Pt4Ag4Cd (No. 139)
functional: r²SCAN
volume: 16.4 Å3/atom

MgHgPO4 (No. 2)
functional: r²SCAN
volume: 13.7 Å3/atom

CsNbS3 (No. 36)
functional: r2SCAN+rVV10
volume: 28.2 Å3/atom

LaAu2 (No. 139)
functional: r2SCAN+rVV10
volume: 23.4 Å3/atom

NbBO4 (No. 82)
functional: r²SCAN
volume: 17.7 Å3/atom
measured: NbBO4 (I41/amd): volume = 8.81 Å³/atom (diffraction)

Rb2KInF6 (No. 87)
functional: r²SCAN
volume: 18.7 Å3/atom
measured: volume = 18.76 Å³/atom (270 K, diffraction)

ThAl3 (No. 194)
functional: r²SCAN
volume: 21.2 Å3/atom

NaHgI (No. 129)
functional: r2SCAN+rVV10
volume: 31.4 Å3/atom